formula; symmetry; system; method; result; measured
Zr₃TaSe₈; P2/m; 2D form, 2 monolayers; optB86b-vdW; calculated band gap 0.00 eV; -
9R-ZnS(11-20) surface; -; t_film = 5.8 Å; PBE; "mean distance to the nearest neighbour 2.292 Å; distance between the film's outermost nuclei 4.107 Å; shortest distance between two atoms 2.261 Å"; -
Hf₃SSe₅; Cm; 2D form, 3 monolayers; r2SCAN+D3(BJ); "mean distance to the nearest neighbour 2.621 Å; height between the outermost atoms 15.47 Å; mean spacing of the layers 6.159 Å"; -
CaMgC₂N₄; C2/m; sodium atom occupying a calcium lattice site, substitution level 1/4; MACE-MPA-0 (machine-learned potential); substitution energy 2.46 eV; -
Y₄In₄AlGaN₁₀; P2/m; -; SevenNet-0+D3(BJ) (machine-learned potential); formation energy -0.81 eV per atom; -
InP; -; -; PBE; "lattice constant a 5.959 Å; density 4.577 g/cm³; mean distance to the nearest neighbour 2.580 Å; shortest distance between two atoms 2.580 Å"; a = 5.868 Å (zincblende, 77 K), density 4.79 g/cm³ (cubic)
BaCaTi2O6; I-42m; -; LDA; "lattice constant a 5.453 Å; lattice constant c 7.830 Å; density 5.264 g/cm³; mean distance to the nearest neighbour 2.076 Å; mean distance from Ti to its 6 nearest neighbours 1.954 Å"; -
PdNiSi2; Pmn21; (100) surface, 8.5 Å film; revPBE; work function 4.49 eV; -
1T-TaS₂; -; 2D form, 3 monolayers; r2SCAN; work function 5.16 eV; TaS2 (P-3m1): work function 5.2 eV
SnO₂; P6₃mc; 2D form, 5 monolayers; r2SCAN+D3(BJ); calculated band gap 2.40 eV; SnO2 (phase not stated): band gap 3.5 eV (approximate value, undoped n-type)
Cd₅S₂Se₂Te(100) surface; Imm2; t_film = 6.4 Å; rev-vdW-DF2; calculated smallest direct gap 1.576 eV; -
Na₂GaAlO₄; Pc; neutral vacant gallium site, simulation box of 32 atoms; PBEsol+D3; "net spin moment of the cell 3 μB; largest spin moment on one atom 0.687 μB"; -